| Formula | Symmetry | Functional | Remark | Isotropic shear modulus [GPa] | Young's modulus (isotropic average) [GPa] | Aggregate Poisson's ratio | C11 [GPa] | C12 [GPa] | C13 [GPa] | observed |
|---|---|---|---|---|---|---|---|---|---|---|
| B2 YMg | Pm-3m | BLYP | - | 17.7 | 46.1 | 0.299 | 47.2 | 33.8 | 33.8 | shear modulus 26.8 GPa (Voigt average from measured stiffnesses), C11 53.3 GPa, C12 36.4 GPa |
| orthorhombic CaSnO3 | - | PBE0 | - | 90.6 | 230 | 0.272 | 308 | 104 | 120 | shear modulus 89.3 GPa (powder, ultrasonic interferometry) |
| gray As | R-3m | r²SCAN0 | it relaxed far from the starting structure | 14.8 | 36.1 | 0.218 | 125 | 20.7 | 5.4 | Young's modulus 39 GPa, C11 123.6 GPa (α-As), C12 30.3 GPa (single crystal, ultrasonic pulse echo), C13 64.3 GPa (trigonal, single crystal, 298 K) |
| ZnGa2O4 spinel | - | HSEsol | - | 92.1 | 241 | 0.309 | 289 | 171 | 171 | Young's modulus 227 GPa (polycrystal) |
| Bi2Ga4O9 | Pbam | GGA-PBE | - | 49.1 | 124 | 0.259 | 121 | 61.1 | 47.9 | - |
| hexagonal TiB2 | - | vdW-DF-cx | - | 261 | 586 | 0.122 | 656 | 69.4 | 110 | shear modulus 264.3 GPa, Young's modulus 570 GPa (ceramic, 298 K), Poisson's ratio 0.11 (polycrystal), C11 690 GPa (single crystal), C12 49 GPa (by resonant ultrasound spectroscopy, on a single crystal), C13 93 GPa (single crystal, dynamic resonance) |
| rock-salt KBr | - | AM05 | - | 7.40 | 18.6 | 0.258 | 28.8 | 4.8 | 4.8 | shear modulus 7.9 GPa, Young's modulus 26.9 GPa (cubic, single crystal), Poisson's ratio 0.3 (rocksalt), C11 34.5 GPa (293 K), C12 5.7 GPa (NaCl structure, single crystal, 298 K, adiabatic, ultrasonic) |
| Ge1 Hf1 O4 | No. 88 | LDA | - | 104 | 274 | 0.317 | 452 | 190 | 153 | - |